Calculated properties

Calculations on HfSnO4 (Cmmm) (+1.2% uniaxial strain along [001]) with WC yield a theoretical band gap of 2.3 eV.
Calculations on Nb2TaC3 (Immm, no. 71) (biaxially strained by -2% in the (001) plane) with r2SCAN yield a density of states within about 0.2 eV of the Fermi level of 0.312 states/eV per atom, an energy relative to the unstrained cell of 19.44 meV/atom and a mean in-plane stress, positive in tension of -14.24 GPa.
With SevenNet-l3i5 (machine-learned potential), we obtain for NbGaO4 (P2_1/c, no. 14) a volume of 10 Å³/atom. Experiment gives NbGaO4 (C2) a volume of 12.59 Å³/atom (diffraction).
Calculations on Ni3Pb2F10 (C2/m, no. 12) with PBE+U yield a lattice constant a of 18.63 Å, a lattice constant b of 5.935 Å, a lattice constant c of 7.697 Å and a β of the conventional cell of 111.3 °.